Compound & Space group & System & Functional & Remark & Result & lab value \\
\hline
iron rhodium sulfide (FeRh$_{2}$S$_{4}$) & No. 2 & - & HSE & doubtful: the run may have ended in a false, metastable or unconverged electronic or spin state & enthalpy of formation -0.6 eV/atom & - \\
L21 MnNi$_{2}$Sb & - & - & DFT-LDA & - & magnetic moment per atom 0.9 μ_B/atom & saturation moment per atom = 0.925 μB (low-temperature magnetization) \\
tantalum palladium sulfide (Ta$_{2}$PdS$_{6}$) & No. 12 & +1% biaxial strain parallel to (100) & r2SCAN+D3(BJ) & - & first-shell S bond distance (max.) 2.604 angstrom; strain component in the direction normal to (100) -0.546 % & - \\
HfNi2Si2 & I4/mmm & +1.5% uniaxial strain along [100], other dimensions held & PET-OMat-S (machine-learned potential) & - & strain energy 2.194 meV per atom; longitudinal stress in uniaxial tension (+) or compression (−) 3.393 GPa & - \\
CsK2Ag3C6 & C2/m & - & GW (G0W0 from HSE06) & - & calculated lowest direct band-gap energy E$_{dir}$ 4.966 eV & - \\
MgCu$_{2}$SiS$_{4}$ & No. 121 & - & r²SCAN & - & V/N 19 Å3/atom & MgCu2SiS4 (Pmn21): volume = 18.83 Å³/atom (293 K, diffraction) \\
yttrium scandium gallium nitride (Y$_{2}$ScGaN$_{4}$) & No. 25 & at the lattice parameters of Y$_{2}$ScInN$_{4}$ & HSE & - & calculated lowest direct band-gap energy E$_{dir}$ 1.681 eV & - \\
intermetallic ScRhSnAl$_{4}$ & No. 123 & (100)-plane biaxial strain: +1%, cell clamped out of plane & SevenNet-l3i5 (machine-learned potential) & - & strain energy 2.398 meV per atom; average in-plane normal stress (+ tensile, − compressive) 2.043 GPa & - \\
niobium molybdenum titanium oxide (NbMoTi$_{2}$O$_{8}$) & No. 21 & - & GGA-PBEsol & - & DOS within ~0.4 eV of E$_{F}$ 0.445 states/eV per atom; spin polarisation of the electronic states near the Fermi level 49.34 %; maximum site-projected spin moment 1.544 Bohr magnetons & - \\
intermetallic IrCu & No. 221 & - & HSE & doubtful: it includes the strain energy of another functional's geometry & enthalpy of formation 0.3 eV/atom & - \\
HfFe4Al8 & I4/mmm & at 5 GPa & PET-OMat-S (machine-learned potential) & - & V/N 14 Å3/atom & - \\
In$_{5}$N$_{3}$Sb$_{2}$ & No. 160 & - & GGA-PBEsol & doubtful & DOS within ~0.2 eV of E$_{F}$ 0.307 states/eV per atom & - \\
Sc6AlGaO & P42/mmc & - & HSE & - & DOS within ~0.4 eV of E$_{F}$ 0.808 states/eV per atom & - \\
cubic YOH & No. 216 & - & LDA (VWN) & - & conduction-band effective mass 0.62 mₑ & - \\
SrPbCr2O8 & I-4m2 & - & PET-OMAD-S (machine-learned potential) & - & incompressibility 61 GPa & - \\
C$_{2}$H$_{4}$N$_{2}$O$_{2}$ & No. 14 & pressure: 3 GPa & DFT-LDA & - & calculated lowest direct band-gap energy E$_{dir}$ 3.478 eV & - \\
WSnTe4 & Cm & - & r2SCAN+SOC & doubtful: it includes the strain energy of another functional's geometry & enthalpy of formation 0.1 eV/atom & - \\
Mo2CrSi6 & C222 & - & GGA-PBEsol & - & V/N 13 Å3/atom & - \\
Sr3MgO4 & Pm-3m & - & HSE & - & calculated lowest direct band-gap energy E$_{dir}$ 3.544 eV & - \\
TaMoSi3C5 & R3m & - & SCAN+rVV10 & - & DOS within ~0.2 eV of E$_{F}$ 0.348 states/eV per atom & - \\
gallium aluminum selenide (GaAlSe$_{2}$) & No. 187 & - & B1WC & - & calculated E$_{g}$ 1.9 eV & - \\
ThCr2Si2-type BaPd$_{2}$As$_{2}$ & No. 139 & pressure: 3 GPa & WC & - & V/N 20 Å3/atom & - \\
titanium manganese oxide (TiMnO$_{4}$) & No. 14 & - & SevenNet-0 (machine-learned potential) & - & incompressibility 166 GPa & - \\
InAl3As2Sb2 & P3m1 & - & rMS-RPBEl & doubtful: the gap is so narrow that the bands may be crossed or inverted & calculated lowest direct band-gap energy E$_{dir}$ 0.048 eV & - \\
sodium lithium manganese hydride (Na$_{2}$LiMnH$_{6}$) & No. 164 & - & DFT-LDA & - & incompressibility 21 GPa & - \\
ZnC$_{2}$N$_{2}$S$_{2}$ & No. 15 & - & PET-OMAD-S (machine-learned potential) & without LO-TO splitting & highest optical phonon frequency at Γ 2056 cm-1 & - \\
intermetallic Mg$_{4}$Pt$_{3}$Al & No. 123 & - & vdW-DF-cx & - & DOS within ~0.2 eV of E$_{F}$ 0.316 states/eV per atom & - \\
Heusler TiCo$_{2}$Ga & - & - & AM05 & - & magnetic moment per atom 0.2 μ_B/atom & saturation moment per atom = 0.188 μB (L2_1) \\
MgSc2N & P63/mmc & +3% biaxial strain in the (0001) plane & vdW-DF & - & DOS within ~0.2 eV of E$_{F}$ 1.049 states/eV per atom & - \\
sodium lanthanum niobium oxide (NaLaNb$_{2}$O$_{6}$) & No. 123 & - & r²SCAN & - & DOS within ~0.2 eV of E$_{F}$ 0.284 states/eV per atom & - \\
intermetallic Ba$_{4}$Pt$_{2}$AuZn & No. 187 & - & PET-OMat-S (machine-learned potential) & - & V/N 40 Å3/atom & - \\
potassium lead fluoride (KPbF$_{3}$) & No. 221 & - & PBEsol+D3 & - & minimum optical phonon frequency ω$_{min}$ at the Γ point (imaginary modes negative) -137.0 cm-1 & - \\